Computed values

[PBEsol] InLaAg2 (Fm-3m): density = 8.681 g/cm³, mean distance to the nearest neighbour = 3.078 Å, lattice constant a = 7.108 Å, mean distance from the In site to its 6 nearest neighbours = 3.078 Å [experiment: a = 7.156 Å (diffraction)]
[r2SCAN] AuBa₂Sb (Fm-3m, No. 225) (remark: doubtful: two programs disagree under PBEsol): density = 6.980 g/cm³
[r2SCAN] monoclinic BaCO₃ (P2₁/m, No. 11), external pressure of 12 GPa: density = 5.617 g/cm³, mean distance to the nearest neighbour = 1.562 Å, shortest distance from C to its first shell of neighbours = 1.280 Å, longest distance from C to its first shell of neighbours = 1.283 Å, change in volume = -25.66 % [experiment: BaCO3 (witherite, Pnma) at ambient pressure: density = 4.3 g/cm³]
[HSE06] RbCsGeBr₃Cl (I4mm, No. 107): density = 3.546 g/cm³, mean distance to the nearest neighbour = 2.942 Å, lattice constant a = 5.511 Å, lattice constant c = 17.46 Å, mean distance from Br to its nearest neighbour = 2.798 Å, mean distance from Cl to its nearest neighbour = 2.603 Å
[r²SCAN+D3(BJ)] Hf₃WS₈ (P-6m2, No. 187): density = 6.421 g/cm³, mean distance to the nearest neighbour = 2.516 Å, lattice constant a = 3.430 Å, lattice constant c = 24.77 Å, mean distance from the Hf site to its 6 nearest neighbours = 2.531 Å
[r2SCAN] RuMo₂ (P4/mmm, No. 123): density = 10.76 g/cm³, mean distance to the nearest neighbour = 2.680 Å, lattice constant a = 3.188 Å, lattice constant c = 8.899 Å, mean distance from the Mo site to its 8 nearest neighbours = 2.702 Å
[r2SCAN] Sn4STe3 (R-3m): density = 6.125 g/cm³, mean distance to the nearest neighbour = 3.089 Å, lattice constant a = 4.410 Å, lattice constant c = 42.97 Å, mean distance from the Sn site to its 6 nearest neighbours = 3.115 Å
[r2SCAN] SnTaTiHf (P4mm, No. 99): density = 11.25 g/cm³, mean distance to the nearest neighbour = 2.899 Å, lattice constant a = 3.502 Å, lattice constant c = 6.331 Å, mean distance from the Ta site to its 14 nearest neighbours = 3.109 Å
[r2SCAN] Mo₂ZrHf (P4/mmm, No. 123): density = 10.47 g/cm³, mean distance to the nearest neighbour = 2.874 Å, lattice constant a = 3.316 Å, lattice constant c = 6.662 Å, mean distance from the Zr site to its 8 nearest neighbours = 2.873 Å
[r2SCAN] SnCaCu₂SSe₃ (Cm, No. 8): density = 4.645 g/cm³, mean distance to the nearest neighbour = 2.431 Å, lattice constant a = 8.701 Å, lattice constant b = 8.485 Å, lattice constant c = 6.869 Å, β of the conventional cell = 128.5 °
[r2SCAN] HgCdS₂ (P3m1, No. 156), (3,3) superlattice: density = 6.085 g/cm³, mean distance to the nearest neighbour = 2.554 Å, lattice constant a = 4.180 Å, lattice constant c = 20.40 Å, mean distance from Cd to its 4 nearest neighbours = 2.549 Å, mean distance from Hg to its 4 nearest neighbours = 2.564 Å
[r2SCAN] LiY₂Si₂ (P4/mbm, No. 127): density = 3.714 g/cm³, mean distance to the nearest neighbour = 2.703 Å, lattice constant a = 7.158 Å, lattice constant c = 4.205 Å, mean distance from the Li site to its 4 nearest neighbours = 2.864 Å [experiment: a = 7.105, c = 4.144 Å]
[r2SCAN] CdP2 (Pna21): density = 4.126 g/cm³, mean distance to the nearest neighbour = 2.299 Å, lattice constant b = 5.432 Å, lattice constant c = 5.201 Å [experiment: density = 4.19 g/cm³ (α, single crystal, directly measured density), a = 9.9, b = 5.408, c = 5.171 Å (diffraction, on the paper's own axes)]
[r2SCAN] CsRbTe (F-43m): density = 3.399 g/cm³, mean distance to the nearest neighbour = 3.801 Å, lattice constant a = 8.777 Å, shortest distance from Rb to another atom = 3.801 Å
[r2SCAN] Ca3BAsO3 (P63/mmc): density = 3.125 g/cm³, mean distance to the nearest neighbour = 1.966 Å, lattice constant a = 5.072 Å, lattice constant c = 12.12 Å, mean distance from the As site to its 8 nearest neighbours = 3.154 Å
[r2SCAN] SnZnO₃ (Pnma, No. 62): density = 7.008 g/cm³, mean distance to the nearest neighbour = 2.014 Å, lattice constant a = 5.323 Å, lattice constant c = 5.292 Å, mean distance from Sn to its 6 nearest neighbours = 2.070 Å